{"formula": "tetragonal hafnium silicon telluride", "sg": "P4/nmm, No. 129", "xc": "DFT (PBE)", "remark": "doubtful", "total density of states (TDOS) at EF [states/eV per atom]": 0.096}
{"formula": "trigonal LuO3Y", "sg": "P3m1, No. 156", "case": "-2% biaxial strain parallel to (11-20)", "xc": "AM05", "computed minimum direct band gap [eV]": 4.171}
{"formula": "monoclinic Al2GaInO6", "sg": "Cm, No. 8", "xc": "PBE+D4", "computed VBM–CBM gap [eV]": 2.49}
{"formula": "monoclinic GePtSi3Ti3", "sg": "Pm, No. 6", "xc": "PET-OMat-S (machine-learned potential)", "remark": "without LO-TO splitting", "maximum zone-center phonon frequency (no LO-TO splitting) [cm⁻¹]": 374}
{"formula": "orthorhombic NbScSi2", "sg": "Amm2, No. 38", "xc": "DFT (PBE)", "cell volume per atom [Å³/atom]": 16.9}
{"formula": "monoclinic Ca4NbS8Sb", "sg": "C2/m, No. 12", "xc": "r2SCAN+SOC", "density of electronic states g(E) within roughly 0.4 eV on either side of the Fermi level [states/eV per atom]": 0.183}
{"formula": "orthorhombic plumbous sulfate", "sg": "Pmn21, No. 31", "xc": "rSCAN", "average electron effective mass [mₑ]": 0.79}
{"formula": "hexagonal BiLi6N", "sg": "P-6m2, No. 187", "case": "same cell size and shape as Li6NSb", "xc": "DFT-LDA", "density of electronic states g(E) within roughly 0.2 eV on either side of the Fermi level [states/eV per atom]": 0.053}
{"formula": "tetragonal Ba2O6ScTa", "sg": "P4/mmm, No. 123", "case": "+1.5% biaxial (110) strain at constant perpendicular cell length", "xc": "revPBE", "computed minimum direct band gap [eV]": 1.374, "measured": "unstrained Ba2O6ScTa (Fm-3m): band gap = 4.66 eV (powder, diffuse reflectance)"}
{"formula": "rhombohedral Cr3O6Ti", "sg": "R3, No. 146", "case": "shear strain of +3% between the [1-100] and [0001] directions", "xc": "DFT-LDA", "magnetic moment per atom [Bohr magnetons per atom]": 0.20}
{"formula": "ordered Sb2S1.5Se1.5", "case": "two-dimensional structure, in-plane strain: +1%, biaxial", "xc": "HSE06 hybrid DFT", "computed VBM–CBM gap [eV]": 1.54}
{"formula": "orthorhombic GaIn2Te4Tl", "sg": "I222, No. 23", "case": "-3.6% biaxial (100) strain at constant perpendicular cell length", "xc": "DFT (PBEsol)", "ΔE vs. the undeformed cell [meV atom⁻¹]": 17.86, "mean in-plane normal stress in the tension-positive convention [GPa]": -2.629}